DFT results

Q: What does revM11 give for Sr2SbBr [P4/mmm, no. 123]?
A: The theoretical band gap is 4.50 eV.

Task: estimate the r²SCAN result for Ba2CuAgCd2S5 [Cm, no. 8].
Answer: mean electron effective mass 0.27 m_e

In experiments on unstrained Ta2O5 (Amm2), the band gap is 4.0 eV (powder, diffuse reflectance).
Q: What does HSE06 give for ditantalum pentoxide (Ta2O5) [Cmmm, no. 65] (+2% (001) biaxial strain, out-of-plane dimension fixed)?
A: The theoretical smallest direct gap is 4.206 eV.

Q: What does PBEsol give for SrTi2Pt2 [I4/mmm, no. 139]?
A: The bulk modulus is 114 GPa.

Task: estimate the HSE06 result for In3BiPt [Cm, no. 8].
Answer: theoretical band gap 0.00 eV

Task: estimate the PBEsol result for InGa4AlN6 [P3m1, no. 156].
Answer: elastic constant C13 93.63 GPa, elastic constant C33 364.9 GPa, elastic constant C44 77.21 GPa, Poisson's ratio (Hill average) 0.276, Vickers hardness (empirical estimate) 14.18 GPa and longitudinal speed of sound in a polycrystal 7.174 km/s

Task: estimate the PBEsol result for Zr2Pt2GeSi [R3m, no. 160].
Answer: lowest optical phonon at the zone centre (negative if imaginary) 82.50 cm⁻¹, mean electronic relative permittivity 16.69 and long-wavelength refractive index (mean over directions) 4.086

Q: What does r²SCANh give for CsKH2Br4 [I422, no. 97]?
A: The theoretical band gap is 5.71 eV.

Q: What does r²SCAN give for ZrNi2Si2 [I4/mmm, no. 139] ([001] axis strained uniaxially by -0.75%)?
A: The phonon-limited resistivity at 300 K is 12.5 μΩ cm.

Q: What does LDA give for PbZnS2 [Pmn2_1, no. 31]?
A: The volume is 23.6 Å³/atom.

Task: estimate the r²SCAN+SOC result for Ba2AuIn3 [Cm].
Answer: formation energy -0.66 eV/atom

Q: What does HSE06 give for Fe3Pb [P6_3/mmc, no. 194]?
A: The density of states within about 0.2 eV of the Fermi level is 0.304 states/eV per atom, the spin polarisation near the Fermi level is -21.82 % and the largest spin moment on one atom is 3.111 μB.

Task: estimate the r²SCAN result for RbScMgBr6 [P312, no. 149] (remark: doubtful).
Answer: mean electron effective mass 3.43 m_e

Q: What does PBEsol give for MoP2 [C2/m] (remark: without LO-TO splitting)?
A: The highest zone-center phonon frequency is 478 cm-1.

In experiments on SiP (Cmc21) at ambient pressure, the band gap is 1.71 eV.
Q: What does HSE06+D3(BJ) give for silicon monophosphide (SiP) [R3m, no. 160] (pressurized to 1 GPa)?
A: The theoretical band gap is 0.61 eV.

Q: What does HSE06 give for SiSn [Cm, no. 8] (pressurized to 6 GPa)?
A: The volume is 24.8 Å³/atom.

Q: What does PBEsol give for Pd2Zn3 [P-3m1] (remark: without LO-TO splitting)?
A: The highest zone-center phonon frequency is 225 cm-1.

Task: estimate the PET-OMat-S (machine-learned potential) result for V2S5 [C2/c] (on the lattice of Ta2S5).
Answer: lowest optical phonon at the zone centre (negative if imaginary) 38.54 cm⁻¹

Q: What does HSE06 give for chalcopyrite copper indium disulfide?
A: The lowest optical phonon at the zone centre (negative if imaginary) is 71.26 cm⁻¹.

Experiment gives unstrained CdGeP2 (chalcopyrite, I-42d) a band gap of 1.72 eV (298 K, direct).
Q: What does HSE06 give for cadmium germanium diphosphide chalcopyrite ((001) in-plane biaxial strain of +1%)?
A: The theoretical band gap is 1.58 eV.

Q: What does HSE06 give for HgZn4Se3Te2 [R3m] (remark: doubtful: it includes the strain energy of another functional's geometry)?
A: The formation energy is -0.64 eV/atom.

Task: estimate the vdW-DF-C09 result for PtNiCuAl3 [P3m1, no. 156] ([1-100] axis strained uniaxially by +2.4%).
Answer: volume 13.3 Å³/atom

Task: estimate the SOGGA11 result for Sc6AsPS4 [C2/m, no. 12].
Answer: density of states within about 0.4 eV of the Fermi level 0.443 states/eV per atom

Task: estimate the MACE-MPA-0 (machine-learned potential) result for BaHOCl [P6_3mc, no. 186].
Answer: volume 23.2 Å³/atom